1. CdInPS (space group R3m), (11-20) surface, 6.2 Å film: HSE06 calculated band gap 2.2 eV
2. KTaO3 (space group C2/c): vdW-DF calculated band gap 3.5 eV; vs experiment: KTaO3 (cubic perovskite, Pm-3m): band gap 3.57 eV (electroreflectance)
3. Sn2GeSi2(110) surface (space group No. 12), hydrogen-terminated film, 8.2 Å thick: HSE06 calculated band gap 2.0 eV
4. MgHf2Ni2, thin film exposing the (100) face, thickness ≈ 7 Å, indices referred to the ordered cell, Zr substituted for the outermost Hf: HSE06 calculated band gap 0.0 eV
5. Nb5Ir4Pd(101) surface (space group No. 123), film 11.2 angstroms in thickness: r²SCAN calculated band gap 0.0 eV
6. ScAu4 (space group No. 87): BEEF-vdW calculated band gap 0.0 eV
7. Sc2GeTe(11-20) surface (space group No. 160), film 4.0 angstroms in thickness: GGA-PBEsol (remark: doubtful: the gap is so narrow that the bands may be crossed or inverted) calculated band gap 0.1 eV
8. Zr3RuZn2(10-10) surface (space group No. 164), film 15.9 angstroms in thickness: r²SCAN calculated band gap 0.0 eV
9. Ga2TeSe (space group No. 12), nanosheet, 2 layers thick: MS0 calculated band gap 1.4 eV; vs experiment: GaTe0.5Se0.5 (alloy, monoclinic, C2/m): band gap 1.8 eV (nanostructure, photoluminescence)
10. ZrTi2Nb6 (space group C2/m): HSE12s calculated band gap 0.0 eV
11. Hf5CN4 (space group No. 139): r²SCAN+SOC calculated band gap 0.0 eV
12. dihafnium sulfide (Hf2S) (space group No. 194), (11-20) surface plane, film 8.4 angstroms in thickness: r²SCAN calculated band gap 0.0 eV
13. CsAlH2(100) surface (space group No. 63), film 8.9 angstroms in thickness: HSE06 calculated band gap 0.3 eV
14. TaCo2Al5(100) surface (space group No. 139), film 7.8 angstroms in thickness: PBEsol+DMFT calculated band gap 0.0 eV
15. SrPtZn (space group P-6m2), (11-20) surface, 6.5 Å film: HSE06 calculated band gap 0.0 eV
16. Sr2SnSb2(100) surface (space group No. 127), film 12.3 angstroms in thickness: GGA-PBEsol calculated band gap 0.0 eV
17. VMo4 (space group R-3m), (0001) surface, 8.9 Å film: HSE06 calculated band gap 0.0 eV
18. ScAu2Si(001) surface (space group No. 63), film 10.4 angstroms in thickness: HSE06 calculated band gap 0.0 eV
19. RbCuO2 (space group No. 63): GGA-PBEsol calculated band gap 0.9 eV
20. IrSn4(100) surface (space group No. 125), film 12.7 angstroms in thickness: HSEsol calculated band gap 0.0 eV; vs experiment: bulk IrSn4 (I41/acd): band gap 0 eV (a metal, no gap)
21. Nb4GaSb2(101) surface (space group No. 140), film 8.9 angstroms in thickness: GGA-PBEsol calculated band gap 0.0 eV
22. Hf2SiGeO8 (space group I-4m2): HSE06 calculated band gap 7.0 eV
23. Mg2SeTe (space group R-3m), (11-20) surface, 10.0 Å film: HISS calculated band gap 1.5 eV
24. Nb4SiBi2 (space group No. 140): r²SCAN calculated band gap 0.0 eV